Simulation summary

As measured, unstrained NbS2 (3-layer polytype, R3m) has a highest zone-centre phonon of 450 cm⁻¹ (Raman spectroscopy). niobium disulfide [R-3m] (-1.5% biaxial strain in the (0001) plane) was studied in LDA (remark: without LO-TO splitting), where its highest-frequency Γ mode without LO–TO splitting equals 418 cm⁻¹. Zn2Cd3Se2Te3 [Imm2] (-1% biaxial strain in the (010) plane) was studied in Stillinger-Weber (force field) (remark: without LO-TO splitting), where its highest-frequency Γ mode without LO–TO splitting equals 308 cm⁻¹. Sc4SbTe4 [C2/m] (-1% uniaxial strain along [001]) was studied in GGA-PBEsol (remark: without LO-TO splitting), where its highest-frequency Γ mode without LO–TO splitting equals 234 cm⁻¹. Within PET-OMat-S (machine-learned potential), AlNi2Co [R-3m] (on the lattice of CoNi2Cu) (remark: without LO-TO splitting) is found to have a highest-frequency Γ mode without LO–TO splitting of 350 cm⁻¹. Al3WHf2 [R-3m] (+3% uniaxial strain along [0001], other dimensions held) was studied in r²SCAN (remark: without LO-TO splitting), where its highest-frequency Γ mode without LO–TO splitting equals 487 cm⁻¹. Within r²SCAN, Al3GaInAs5 [Imm2] (remark: without LO-TO splitting) is found to have a highest-frequency Γ mode without LO–TO splitting of 385 cm⁻¹. Hf4BN3 [Pm-3m] was studied in HSE (remark: without LO-TO splitting), where its highest-frequency Γ mode without LO–TO splitting equals 639 cm⁻¹. PdRb2F5 [P4/mmm] was studied in GGA-PBEsol (remark: without LO-TO splitting), where its highest-frequency Γ mode without LO–TO splitting equals 535 cm⁻¹. Within GGA-PBEsol, AlGa6YN8 [P-42m] (remark: without LO-TO splitting) is found to have a highest-frequency Γ mode without LO–TO splitting of 726 cm⁻¹. Within Stillinger-Weber (force field), Zn4CdSSe4 [I-4m2] (remark: without LO-TO splitting) is found to have a highest-frequency Γ mode without LO–TO splitting of 426 cm⁻¹. silver aluminum selenide [P-4m2] (-1.5% biaxial strain in the (001) plane) was studied in GGA-PBEsol (remark: without LO-TO splitting), where its highest-frequency Γ mode without LO–TO splitting equals 397 cm⁻¹. Within GGA-PBEsol, Pb2TlCsCl6 [R3] (remark: without LO-TO splitting) is found to have a highest-frequency Γ mode without LO–TO splitting of 241 cm⁻¹. GeSiO4 [P2221] was studied in GGA-PBEsol (remark: without LO-TO splitting), where its highest-frequency Γ mode without LO–TO splitting equals 1080 cm⁻¹. ZnCu2SiS2Te2 [C2] (-1.5% biaxial strain in the (001) plane) was studied in GGA-PBEsol (remark: without LO-TO splitting), where its highest-frequency Γ mode without LO–TO splitting equals 467 cm⁻¹. Sr4BaO5 [I4/mmm] was studied in r2SCAN+D4 (remark: without LO-TO splitting), where its highest-frequency Γ mode without LO–TO splitting equals 451 cm⁻¹. Within AM05, MgSe2 [R-3m] (+3.6% biaxial strain in the (0001) plane, other dimensions held) (remark: without LO-TO splitting) is found to have a highest-frequency Γ mode without LO–TO splitting of 262 cm⁻¹.